In experiments on Ca2V2O7 (P-1), the band gap is 2.67 eV (powder, UV-visible absorption edge). Ca2V2O7 (space group C2/m, #12) was studied in PBEsol0, where its calculated band gap equals 5.51 eV.
Li2Ga2Se3Te (space group C2) was studied in HSE06, where its calculated band gap equals 2.92 eV.